Simulation summary

When HgZnSSe (P3m1) is calculated with PET-MAD-S 1.6 (machine-learned potential), the mean atomic volume is 24.4 Å³ per atom.

When tetragonal PbWO5 (No. 107) is calculated with GGA-PBEsol, the mean atomic volume is 20.1 Å³ per atom.

We ran GGA-PBEsol on orthorhombic TiMo (No. 65) and found that its density of states N(E) averaged over approximately E_F ± 0.2 eV is 1.164 states/eV per atom, its average electron speed at the Fermi level is 4.559 10⁵ m/s, its Voigt–Reuss–Hill shear modulus is 45.86 GPa, its E_Hill is 127.3 GPa, its Voigt-Reuss-Hill Poisson ratio ν_VRH is 0.388 and its speed of sound (longitudinal, polycrystalline) is 5.687 km/s.

When tetragonal MnFePt6 (No. 123) is calculated with MACE-MPA-0 (machine-learned potential), the bulk modulus K is 238 GPa.

When tetragonal ordered Sc0.75In0.25N (No. 123) is calculated with r²SCAN (remark: without LO-TO splitting), the highest Γ-point phonon frequency is 629 1/cm.

We ran r²SCAN on tetragonal VHf2NbO8 (No. 82) (on the lattice of AlHf2NbO8) and found that its magnetic moment is 0.17 μ_B/atom.

We ran r²SCAN on trigonal EuAl2Si2 (No. 164) (+1.5% uniaxial strain along [0001]) and found that its magnetic moment is 1.38 μ_B/atom. In the lab, unstrained EuAl2Si2 (P-3m1) shows a saturation moment per atom of 1.4 μB (single crystal, in a saturating field, 2 K, SQUID magnetisation).

We ran CHGNet 0.3.0 (machine-learned potential) on tetragonal La2ScAlO6 (No. 123) and found that its lowest ω_opt(Γ) (< 0 if imaginary) is -156.7 1/cm.

We ran GGA-PBEsol on trigonal AuCuSn2 (No. 164) (+3% biaxial strain in the (0001) plane) and found that its out-of-plane strain normal to (0001) is -1.735 %.

We ran r2SCAN+rVV10 on monoclinic ordered Sn1.5Si1.5Pb2 (No. 8) and found that its density of states N(E) averaged over approximately E_F ± 0.2 eV is 0.128 states/eV per atom.

We ran revPBE on orthorhombic MgSiSb2 (No. 33) (remark: doubtful: it includes the strain energy of another functional's geometry) and found that its formation energy from the elements is -0.06 eV atom⁻¹.

We ran r2SCAN+rVV10 on orthorhombic GaB3N4 (No. 44) (at 3 GPa) and found that its mean atomic volume is 9.7 Å³ per atom.